DFT results

| crystal | space group | system | experiment | theory | remark | result |
|---|---|---|---|---|---|---|
| Hf2S | P63/mmc | at 12 GPa | - | PET-MAD-S 1.6 (machine-learned potential) | without LO-TO splitting | top zone-centre optical mode 362 1/cm |
| NbS2Cl2 | C2/m | ε_[100] = -0.8%, uniaxial | - | r²SCAN+D3(BJ) | - | theoretical E_g^dir 1.669 eV |
| Ge2Al2Se5 | P-3m1 | - | - | rev-vdW-DF2 | - | heat of formation -0.6 eV/atom |
| Zn7S4Se3 | R3m | - | - | PET-OMat-S (machine-learned potential) | - | atomic volume 22 Å3/atom |
| CuCo | Cmmm | at a pressure of 10 GPa | - | vdW-DF-cx | - | electronic DOS in a window of about ±0.2 eV centered on the Fermi energy 1.014 states/eV per atom; average Fermi velocity 3.137 10⁵ m/s; electron spin polarization in an energy window around E_F -65.80 %; largest single-site spin moment (m_max) 1.535 μB |
| Ga4AsSb3 | Cmmm | - | - | PBEsol | doubtful: it relaxed to a cell whose proportions differ from the given one's by over 8% | atomic volume 21 Å3/atom |
| L12 Al3Sc | Pm-3m | - | Poisson's ratio = 0.22 (L1_2, 298 K) | r2SCAN | - | single-crystal elastic constant C44 80.45 GPa; Poisson's ratio (Voigt–Reuss–Hill average) 0.175; longitudinal sound speed in the polycrystalline material 8.043 km s⁻¹; polycrystalline transverse sound velocity 5.047 km s⁻¹; Θ_D (elastic) 643.0 K |
| Hf2N2S | P-3m1 | - | - | PBEsol | - | lowest optical-branch frequency at the BZ center (negative for an imaginary mode) 120.4 1/cm |
| Mg4GeSiO8 | F-43m | - | - | LDA | - | theoretical electronic band gap 4.0 eV |
| wurtzite GaAs | P63mc | +3% biaxial strain in the (0001) plane, other dimensions held | GaAs (P63mc): highest zone-centre phonon = 267 cm⁻¹ (nanostructure, Raman scattering at room temperature) | Tersoff (force field) | without LO-TO splitting | top zone-centre optical mode 325 1/cm |
| h-ScN | - | ε_[0001] = -3%, uniaxial | - | PBEsol0 | doubtful: it includes the strain energy of another functional's geometry | total energy per atom referenced to zero strain 12.41 meV per atom |
| AlIn2As3 | Cm | Cm site ordering | - | PBE | - | heat of formation -0.3 eV/atom |
| GaInSc2O6 | Cm | - | - | HSEsol | - | theoretical E_g^dir 4.405 eV |
| Sn4Ni6Li | R-3m | - | - | PBE | - | atomic volume 15 Å3/atom |
| AlGa2InP4 | Cm | biaxially strained by +1% in the (010) plane | - | PBE | - | theoretical E_g^dir 1.258 eV |
| SnBaF4 | P21 | in the PbSnF4 lattice | - | PBE | - | average Ba-site bond length (6 nearest neighbors) 2.695 Å |